DFT results

* Na6MnAs3P (space group No. 186): GGA-PBE net spin moment 0.09 μB/atom
* Ba2BiNbO6 (space group No. 87): HSE06@PBE calculated band gap E_g 3.53 eV; vs experiment: Ba2BiNbO6 (double perovskite, R-3): band gap 2.8 eV (film, 300 K, UV-vis-NIR absorption)
* HfTe2 (space group No. 194): PBEsol0 calculated band gap E_g 0.00 eV
* cubic GeTe (space group Fm-3m): GW (G0W0@PBE) (remark: doubtful: the step to a band edge, which was taken from another method's bands, may not hold here) calculated band gap E_g 0.28 eV; vs experiment: GeTe (amorphous): optical gap 0.7 eV (amorphous)
* GeSb (space group No. 225): PW91 density of states at the Fermi level 0.521 states/eV per atom, average v_F 14.16 10⁵ m/s
* RbW2O6 (space group No. 227): GGA-PBE (remark: doubtful: it includes the strain energy of another functional's geometry) enthalpy of formation -2.25 eV per atom
* Nb2O5 (space group Pbam), +1% uniaxial strain along [010]: DFT-LDA effective mass of electrons 1.01 m_0; vs experiment: Nb2O5 (α): electron mass 4 m_e (oxygen-deficient, n-type, Seebeck effect)
* La3GeI5 (space group No. 2): PET-OMAD-S (machine-learned potential) G_H 5.20 GPa, Young's modulus (Voigt–Reuss–Hill average) 13.94 GPa, Poisson's ratio from the Hill-averaged bulk and shear moduli 0.339, v_L (polycrystal) 1.998 km s⁻¹, isotropic aggregate V_S 0.987 km s⁻¹, elastic Debye temperature θ_D 97.44 K
* K2Te (space group No. 225): HSE06@PBE calculated band gap E_g 2.85 eV
* cristobalite-type AlPO4 (space group No. 82): GGA-PBE C33 62.64 GPa, C44 17.39 GPa, v_L (polycrystal) 4.905 km s⁻¹, isotropic aggregate V_S 3.285 km s⁻¹, elastic Debye temperature θ_D 422.9 K; vs experiment: AlPO4 (α-quartz type, P3121): longitudinal speed of sound 5.29 km/s (298 K, Hill average from single-crystal constants, ultrasonic pulse), transverse speed of sound 3.55 km/s (298 K, Hill average from single-crystal constants, ultrasonic pulse), Debye temperature 492.5 K (298 K, from elastic constants, ultrasonic pulse)
* La2ScLuO6 (space group Pm): r²SCAN effective mass of electrons 3.32 m_0
* Ta3VO10 (space group No. 6), at 5 GPa: GGA-PBEsol (remark: doubtful) effective mass of electrons 2.29 m_0